Calculated properties

GeSi3 in R-3m, No. 166 was studied in LDA (remark: without LO-TO splitting), where its highest optical phonon frequency at Γ equals 526 cm⁻¹. Experiment gives Si0.75Ge0.25 (diamond-type random alloy, Fd-3m) a highest zone-centre phonon of 502 cm⁻¹ (film, 300 K, Raman scattering).

Fe2CoNi in Pmmm, No. 47 (+3% biaxial strain in the (100) plane, other dimensions held) was studied in MACE-MPA-0 (machine-learned potential), where its strain energy equals 21.74 meV/atom and its ⟨σ∥⟩ (tension positive) equals 9.849 GPa.

Within PBEsol, rock salt ScS is found to have a mean density of states in a window of roughly ±0.2 eV centred on EF of 0.506 states/eV per atom and a mean Fermi velocity ⟨vF⟩ of 7.550 10⁵ m/s.

CdZnSSe in Pmm2, No. 25 (+0.8% biaxial strain in the (001) plane) was studied in PBE, where its average volume per atom equals 24.9 A^3/atom.

spinel Sn3N4 in Fd-3m was studied in revTPSS, where its me* equals 0.08 m0.

A sheet of WMoSe4 (+0.75% uniaxial strain along a shortest lattice vector) was studied in PBEsol, where its hole conductivity effective mass (directional harmonic mean) equals 0.538 m0, its strain energy equals 0.586 meV/atom and its uniaxial membrane stress (negative in compression) equals 0.837 N/m.

SiO2 in Cmcm, No. 63 (+1% biaxial strain in the (100) plane, other dimensions held) was studied in r2SCAN, where its strain energy equals 3.085 meV/atom and its ⟨σ∥⟩ (tension positive) equals 2.914 GPa.

H2NiO2 in C2/m, No. 12 was studied in rVV10, where its Ni-site bond length averaged over the 6 nearest neighbours equals 2.095 Å.